Computed values

Task: estimate the HSE03 result for InGaScN₃ (#107).
Answer: computed minimum direct band gap 1.498 eV

Q: What does GW (G0W0@PBE) give for diamond cubic silicon?
A: The computed minimum direct band gap is 3.190 eV.
In the lab, Si (Fd-3m) shows a smallest direct gap of 3.35 eV (crystalline silicon, E0' transition).

Task: estimate the PBE result for paraelectric lithium tantalate.
Answer: computed minimum direct band gap 3.641 eV
When LiTaO3 (R3c) is measured, the smallest direct gap is 4.9 eV (298 K).

Q: What does HSE06 give for a 2D sheet of germanium selenide?
A: The computed minimum direct band gap is 1.566 eV.

Q: What does PBEsol give for ScGaN₂ (#166)?
A: The computed minimum direct band gap is 2.618 eV.

Task: estimate the HSE06@PBE result for RbLaAsCl (#160) ((0001) plane strained biaxially by +1%, remaining dimensions unchanged).
Answer: computed minimum direct band gap 2.695 eV

Q: What does HSE06 give for HfZrSi₂O₈ (#82) (uniaxially strained by -1% along [001])?
A: The computed minimum direct band gap is 6.378 eV.

Task: estimate the GLLB-SC result for GeSi₃ (#8) (uniaxially strained by +1.5% along [100]).
Answer: computed minimum direct band gap 1.071 eV

Q: What does HSE06@PBE give for GeSi5N8 (Pm) (+6.75% shear strain between [010] and [001])?
A: The computed minimum direct band gap is 5.765 eV.

Task: estimate the PBE0@PBE result for MgZn₃O₄ (#38) ((010) plane strained biaxially by -3.6%, remaining dimensions unchanged).
Answer: computed minimum direct band gap 4.010 eV
In experiments on MgZn3O4 (alloy, P63mc), the band gap is 3.83 eV (film, optical absorption).

Task: estimate the HSEsol result for lanthanum niobate (#115).
Answer: computed minimum direct band gap 3.358 eV
In the lab, LaNbO4 (monoclinic fergusonite, C2/c) shows a band gap of 4.35 eV (powder, UV-vis diffuse reflectance).

Q: What does PBE0 give for NaSnP (#186)?
A: The computed minimum direct band gap is 2.839 eV.

Task: estimate the HSE06 result for PbZnS2 (R-3m) (at 2 GPa).
Answer: computed minimum direct band gap 1.509 eV

Task: estimate the PBEsol result for SnGe₂Si₃N₈ (#6) (uniaxially strained by -2% along [010]).
Answer: computed minimum direct band gap 2.366 eV

Task: estimate the GW (G0W0@LDA) result for HfSnS₂Se₂ (#156).
Answer: computed minimum direct band gap 1.787 eV

Task: estimate the GFN1-xTB (tight binding) result for silver chloride (#186).
Answer: computed minimum direct band gap 2.659 eV
As measured, AgCl (phase not stated) has a smallest direct gap of 5.46 eV (4.2 K, exciton peak plus binding energy, optical absorption).

Task: estimate the PBEsol result for InGaO3 (R-3c).
Answer: computed minimum direct band gap 1.471 eV
Experiment gives InGaO3 (β-Ga2O3 type, C2/m) a band gap of 3.3 eV (approximate).

Task: estimate the HSE06 result for a 2D sheet of MgZnAsCl (biaxial strain ε∥ = +0.5%).
Answer: computed minimum direct band gap 1.999 eV

Task: estimate the PW91 result for low cristobalite (silica).
Answer: computed minimum direct band gap 5.593 eV
In the lab, SiO2 (P42/mnm) shows an optical gap of 8.75 eV (single crystal, 290 K, optical absorption threshold).

Task: estimate the r2SCAN result for 1:2 ordered perovskite barium magnesium niobate (uniaxially strained by -3.6% along [0001]).
Answer: computed minimum direct band gap 3.343 eV

Task: estimate the PBEsol result for a 2D sheet of cadmium selenide.
Answer: computed minimum direct band gap 1.544 eV

Q: What does PBE+D3(BJ) give for CdHgS2 (P-4m2)?
A: The computed minimum direct band gap is 0.179 eV.

Q: What does GLLB-SC give for SnSi₅C₆ (#156) ((0001) plane strained biaxially by +2.4%, remaining dimensions unchanged)?
A: The computed minimum direct band gap is 3.546 eV.

Task: estimate the PBE0@PBE result for Sb₄Se₃S₃ (#31).
Answer: computed minimum direct band gap 2.009 eV
In experiments on Sb4Se3S3 (alloy, Pnma), the band gap is 1.33 eV (nanostructure, optical absorption).

Task: estimate the PBEsol result for ScPb₂TaO₆ (#38) (+2% isotropic strain within the (001) plane).
Answer: computed minimum direct band gap 2.832 eV

Q: What does HSE06@PBE give for Ca₂ZrSnO₆ (#123)?
A: The computed minimum direct band gap is 4.897 eV.

Q: What does GW (G0W0@PBE) give for Al₄TeSe₂S (#156) (-1.5% isotropic strain within the (0001) plane)?
A: The computed minimum direct band gap is 2.336 eV.

Task: estimate the HSE06 result for In₂Ga₂PAs₂Sb (#25) (ε = +1.6% along [001], all other strain components zero).
Answer: computed minimum direct band gap 0.514 eV

Task: estimate the HSE06 result for HfZrCl₈ (#3).
Answer: computed minimum direct band gap 4.865 eV

Q: What does PBE give for AlVO4 (I41/a)?
A: The computed minimum direct band gap is 2.030 eV.

Task: estimate the PBEsol+D3(BJ) result for Se (P21/c) (-1% biaxial strain in the (001) plane).
Answer: computed minimum direct band gap 1.156 eV
In experiments on unstrained Se (β, P21/c), the band gap is 1.74 eV.

Task: estimate the HSE06 result for thallium arsenic selenide (#160) (fixed Tl₃AsS₃ cell).
Answer: computed minimum direct band gap 0.853 eV
As measured, unstrained Tl3AsSe3 (R3m) has a band gap of 1.3 eV.